MgNbVO2F8 (Cm, No. 8) (+1.2% uniaxial deformation along [100]) was studied in rVV10, where its total energy per atom referenced to zero strain equals 0.282 meV per atom and its σ (uniaxial, tension positive) equals 0.503 GPa.
Within HSEsol, LuBi2O4Cl (P4/mmm, No. 123) is found to have a calculated Eg^dir of 2.570 eV.
Within DFT-PBEsol, Y2O2Se (P-3m1, No. 164) (+3.6% biaxial strain parallel to (0001)) is found to have a total energy per atom referenced to zero strain of 27.62 meV per atom and an average in-plane normal stress (+ tensile, − compressive) of 6.903 GPa.
Ta4Mo (R-3m, No. 166) was studied in DFT-PBEsol, where its electronic density of states near the Fermi level (within about 0.2 eV) equals 1.053 states/eV per atom, its Hill shear modulus equals 72.56 GPa, its E_VRH equals 196.2 GPa, its single-crystal elastic constant C11 equals 310.1 GPa, its single-crystal elastic constant C12 equals 181.8 GPa and its single-crystal elastic constant C13 equals 167.7 GPa.
Within GLLB-SC, TlMgCuS2 (P2/c, No. 13) (P = 1.5 GPa) is found to have a calculated Eg^dir of 3.691 eV.
CsInSe (Cmcm) was studied in DFT (LDA), where its lowest Γ-point phonon frequency excluding acoustic modes (imaginary reported as negative) equals 36.61 cm-1.
Zn2SnSiAs4 (I-42m, No. 121) (+1.6% biaxial (001) strain at constant perpendicular cell length) was studied in DFT-PBEsol, where its total energy per atom referenced to zero strain equals 5.291 meV per atom and its average in-plane normal stress (+ tensile, − compressive) equals 2.235 GPa.
Within GAM, CdHg2ZnTe4 (P-4m2, No. 115) is found to have an average volume per atom of 37.2 Å^3/atom.
In experiments on Cu2O (Pn-3m) at ambient pressure, the volume is 12.97 Å³/atom (diffraction). Within rigid-ion Morse (force field), Cu2O (Pn-3m, No. 224) (P = 4 GPa) is found to have an average volume per atom of 12.6 Å^3/atom.
Within rVV10, AuC2N3 (Cmcm, No. 63) (+1.2% biaxial strain parallel to (001)) (remark: without LO-TO splitting) is found to have a top zone-centre optical mode of 2347 cm-1.
MgCN2 (R-3m, No. 166) was studied in DFT-r2SCAN (remark: without LO-TO splitting), where its top zone-centre optical mode equals 2141 cm-1.
Within r2SCAN+rVV10, LiPS (P21/m, No. 11) is found to have a theoretical density of 2.092 g/cm^3, an average nearest-neighbor distance ⟨dNN⟩ of 2.198 Å, a cell parameter a of 4.453 Å, a b-axis length of 3.670 Å, a unit-cell parameter c of 6.825 Å and a conventional unit cell angle β of 95.12 deg.
GaAl2N2P (Cm, No. 8) (+1.2% biaxial strain parallel to (100)) was studied in DFT-HSE06, where its calculated Eg^dir equals 1.102 eV.
Within DFT-r2SCAN, Pb2NH (P-3m1, No. 164) is found to have a calculated VBM–CBM gap of 0.00 eV.
Within DFT (LDA), CuAl5O8 (F-43m, No. 216) is found to have a conduction-band effective mass of 0.38 m0.
Within DFT-HSE06, AsNO (I212121) (on the lattice of PNO) is found to have a calculated VBM–CBM gap of 4.26 eV.
Ca2YS3 (P-3m1) (+1.5% uniaxial strain along [0001]) was studied in DFT-r2SCAN, where its cell parameter a equals 3.946 Å, its unit-cell parameter c equals 9.959 Å, its theoretical density equals 3.280 g/cm^3, its average nearest-neighbor distance ⟨dNN⟩ equals 2.807 Å, its shortest S nearest-neighbour distance equals 2.792 Å and its largest S–ligand distance in the first coordination shell equals 2.843 Å.
As measured, Sc2Ni2Sn (P4/mbm) has a volume of 17.00 Å³/atom (diffraction). Sc2Ni2Sn (Immm, No. 71) was studied in vdW-DF2, where its average volume per atom equals 18.5 Å^3/atom.
BaMg2Se2S (Imm2, No. 44) was studied in DFT-HSE06, where its maximum phonon frequency at Γ (simulation cell) equals 309.2 cm-1 and its energy of mixing ΔE_mix (reference states: BaMg2S3 and BaMg2Se3, both in space group Immm) equals 1.760 meV per atom.
BeAg2Br4 (I-42m, No. 121) was studied in rSCAN, where its calculated VBM–CBM gap equals 2.88 eV.
BiSbTe5 (Cm, No. 8) was studied in PET-MAD-S 1.6+D3(BJ) (machine-learned potential), where its lowest Γ-point phonon frequency excluding acoustic modes (imaginary reported as negative) equals 36.62 cm-1.
WMo5C6 (P-6m2, No. 187) was studied in DFT-HSE06, where its formation energy from the elements equals -0.19 eV per atom.
Within DFT-PBEsol, Mg2CdZn2S5 (I-4m2, No. 119) (+3% biaxial strain parallel to (001)) (remark: without LO-TO splitting) is found to have a top zone-centre optical mode of 386 cm-1.
SrMn2Sb2 (P-3m1, No. 164) was studied in MS-B86bl (remark: not the ground state; doubtful: it relaxed to a cell whose proportions differ from the given one's by over 8%), where its electronic density of states near the Fermi level (within about 0.2 eV) equals 0.360 states/eV per atom, its electron spin polarization in an energy window around EF equals -57.35 % and its maximum local spin moment equals 4.363 μ_B.
Experiment gives Ti3C2Si (P63/mmc) a volume of 11.96 Å³/atom (diffraction). Ti3C2Si (P63/mmc) was studied in DFT-r2SCAN, where its average volume per atom equals 12.0 Å^3/atom.
Within DFT-r2SCAN, InGa3P3Sb (R3m) is found to have an average volume per atom of 23.7 Å^3/atom.
Au5Al (Cmmm) was studied in MACE-MPA-0 (machine-learned potential) (remark: without LO-TO splitting), where its top zone-centre optical mode equals 170 cm-1.
Ga2S2Se (Cc, No. 9) (-1% biaxial strain parallel to (001)) was studied in rSCAN, where its total energy per atom referenced to zero strain equals 1.399 meV per atom and its average in-plane normal stress (+ tensile, − compressive) equals -0.752 GPa.
Sb4S3SeTe2 (R3m) was studied in HSE06+D3(BJ), where its calculated VBM–CBM gap equals 0.33 eV.
LaIr (R-3m, No. 166) was studied in HSEsol, where its lowest Γ-point phonon frequency excluding acoustic modes (imaginary reported as negative) equals 59.83 cm-1.
Sr2Nb2O7 (C2/m, No. 12) was studied in PET-OMAD-S (machine-learned potential), where its Hill shear modulus equals 23.55 GPa, its E_VRH equals 64.47 GPa, its Poisson's ratio (Hill) equals 0.369, its longitudinal sound velocity vl (polycrystalline) equals 5.283 km/s, its transverse sound velocity vt of the polycrystalline aggregate equals 2.407 km/s and its Debye temperature derived from elastic moduli equals 310.7 K.
Within HSE12, Ag2CdSiSSe3 (Cm, No. 8) (remark: doubtful) is found to have an orientationally averaged effective hole mass (harmonic average) of 0.719 m0.